{"formula": "monoclinic Pb4S2SeTe", "sg": "P2/m, No. 10", "case": "neutral lead monovacancy (V_Pb) (next to 3 S, 2 Se and 1 Te), supercell of 32 atoms", "xc": "LDA", "calculated widest gap near the Fermi level [eV]": 0.488, "calculated gap between filled and empty levels [eV]": 0.000}
{"formula": "2H delafossite silver cobalt oxide", "case": "neutral oxygen monovacancy (V_O), supercell of 32 atoms", "xc": "HSE06", "calculated widest gap near the Fermi level [eV]": 2.185, "calculated gap between filled and empty levels [eV]": 2.185}
{"formula": "alpha-quartz SiO2", "sg": "P3121", "case": "B substituting for Si, 1 in 9", "xc": "PBEsol", "calculated widest gap near the Fermi level [eV]": 5.492, "calculated gap between filled and empty levels [eV]": 0.000, "experiment": "SiO2 (P3221): optical gap = 8.5 eV (the onset of absorption, not the exciton's peak, at 80 K, by optical absorption, on a single crystal)"}
{"formula": "YScAl2N4", "sg": "R-3m", "case": "S substituting for N (next to 3 Al and 3 Y), 1 in 16", "xc": "LDA", "calculated widest gap near the Fermi level [eV]": 0.377, "calculated gap between filled and empty levels [eV]": 0.000}